DFT results

When zinc selenide [R-3m, #166] is calculated with r2SCAN+D3(BJ), the average volume per atom is 22.7 Å3/atom. As measured, ZnSe (F-43m) has a volume of 22.76 Å³/atom (diffraction).
When Cs2PdH4 [I4/mmm] is calculated with AM05, the average volume per atom is 24.9 Å3/atom.
We ran r²SCAN on Nb2W6Mo3 [C2/m] and found that its average volume per atom is 16.2 Å3/atom.
We ran PET-MAD-S 1.6 (machine-learned potential) on NiBaGe [Pnma, #62] and found that its average volume per atom is 25.4 Å3/atom. When NiBaGe (Pnma) is measured, the volume is 25.03 Å³/atom (293 K, diffraction).
We ran LDA on GaTa4Te4S4 [F-43m, #216] and found that its average volume per atom is 23.4 Å3/atom.
When PtCsF6 [R-3m, #166] is calculated with PBEsol, the average volume per atom is 18.5 Å3/atom.
We ran SevenNet-0 (machine-learned potential) on Zr5NbC5 [C2/m] and found that its average volume per atom is 14.0 Å3/atom.
We ran r²SCAN on Sn2NiPt [P4mm, #99] and found that its average volume per atom is 18.2 Å3/atom.
When Nb4Pd3Pt9 [Cm] is calculated with BEEF-vdW, the average volume per atom is 16.1 Å3/atom.
When ZrSnTe4 [P2/m] is calculated with LDA, the average volume per atom is 30.3 Å3/atom.
When Cs4H3Br [Pmmm] is calculated with HSE06, the average volume per atom is 38.6 Å3/atom.
When NiRhSi2Ge2 [Cm, #8] is calculated with MACE-MPA-0 (machine-learned potential), the average volume per atom is 15.6 Å3/atom.
When NbW3Mo8 [Cmmm] is calculated with r2SCAN+SOC, the average volume per atom is 15.9 Å3/atom.
We ran PET-MAD-S 1.6 (machine-learned potential) on Ga2In6PNAs6 [P1, #1] and found that its average volume per atom is 24.8 Å3/atom.
When Ba2Cu2S3O [Fmmm] is calculated with SevenNet-0 (machine-learned potential), the average volume per atom is 22.5 Å3/atom.
We ran PET-OMat-S (machine-learned potential) on Ti5MoSi4 [P4/m] and found that its average volume per atom is 15.1 Å3/atom.
We ran HSE06 on RbCsBr2F2 [Cmcm, #63] and found that its average volume per atom is 29.8 Å3/atom.
We ran r²SCAN on Pt4Ta4Si3Ge [Cm, #8] and found that its average volume per atom is 15.6 Å3/atom.
We ran MS-B86bl on LiFeSn2O6 [R3] and found that its average volume per atom is 11.4 Å3/atom.
When Cu4ScY5 [P4/mmm, #123] is calculated with r²SCAN, the average volume per atom is 22.5 Å3/atom.
When Zn2GeSe4 [I-42d, #122] is calculated with PBEsol, the average volume per atom is 23.0 Å3/atom.
When Nb2AlW12 [I4/m] is calculated with r²SCAN, the average volume per atom is 16.1 Å3/atom.
We ran PBEsol on IrZn8 [I4/mmm] and found that its average volume per atom is 13.7 Å3/atom.
When AuPd5Mg4 [P4/mmm, #123] is calculated with r²SCAN, the average volume per atom is 15.8 Å3/atom.
When samarium scandate [Pnma, #62] is calculated with PBEsol, the average volume per atom is 12.4 Å3/atom. Measurements on it find a volume of 12.70 Å³/atom (diffraction).
We ran r²SCAN on Sc3AsTe2 [C2/c, #15] and found that its average volume per atom is 23.8 Å3/atom.
We ran PBEsol on Ba2CaPbSe4 [P2/m] and found that its average volume per atom is 30.9 Å3/atom.
When Ca6SeTeS4 [C2, #5] is calculated with PET-OMat-S (machine-learned potential), the average volume per atom is 25.4 Å3/atom.
When Pt8Co [I4/mmm, #139] is calculated with PBEsol, the average volume per atom is 14.6 Å3/atom.
When ScSrP [P4/nmm, #129] is calculated with PET-OMAD-S (machine-learned potential), the average volume per atom is 27.2 Å3/atom.
When Au2Cd2TiZr3 [P2_1/m, #11] is calculated with PET-OMat-S (machine-learned potential), the average volume per atom is 20.5 Å3/atom.
We ran PBEsol on In2AlN2P [Imm2, #44] and found that its average volume per atom is 16.5 Å3/atom.